Compound & Space group & System & Theory & Remark & Result & experimental value \\
\hline
Ca3Ag3PSb2 & P-6 & - & PBEsol & - & V/N 22.2 Å^3/atom & - \\
tetragonal Ge2BC2 & I4/mmm & - & PBEsol & - & mean nearest-neighbour distance 1.662 angstrom; unit-cell parameter a 3.485 angstrom; length of lattice vector c 9.751 angstrom; mean distance between the germanium site and the 5 closest atoms 2.374 angstrom & - \\
monoclinic GeSi2 & Cm & uniaxially strained by +0.75% along [001] & PBE & - & direction-averaged hole mass mh (harmonic mean) 0.176 m0; elastic strain energy 0.447 meV per atom; stress along the uniaxial loading direction (positive for tension) 0.911 GPa & - \\
Ti4MoC2N3 & R3m & - & r2SCAN & - & ΔEf -1.35 eV atom⁻¹ & - \\
trigonal Nb2Si3C3Sn2 & P3m1 & - & r2SCAN & - & electronic density of states near the Fermi level (within about 0.2 eV) 0.613 states/eV per atom & - \\
hexagonal SrHCl (strontium hydride chloride) & P63/mmc & - & PBE & - & bulk modulus K 34 GPa & - \\
hexagonal Zr3N & P6322 & - & PBE & - & electronic density of states near the Fermi level (within about 0.2 eV) 0.668 states/eV per atom & - \\
rhombohedral ZrNbN2 & R-3m & - & r2SCAN & - & D_calc 7.752 g/cm³; mean nearest-neighbour distance 2.244 angstrom & - \\
tetragonal KAgO & I4/mmm & - & r2SCAN & - & V/N 22.0 Å^3/atom & volume 22.40 Å³/atom (diffraction) \\
trigonal AlVC2 & P3m1 & - & PBE & doubtful: it includes the strain energy of another functional's geometry & ΔEf 0.15 eV atom⁻¹ & - \\
orthorhombic TiSiO4 (titanium orthosilicate) & Cmmm & (001)-plane biaxial strain: +0.75% & HSEsol & - & calculated minimum direct band gap 2.582 eV & - \\
hexagonal HfN (hafnium nitride) & P63/mmc & (0001)-plane biaxial strain: -1% & PW91 & doubtful & avg. Fermi velocity vF 4.910 10⁵ m/s & - \\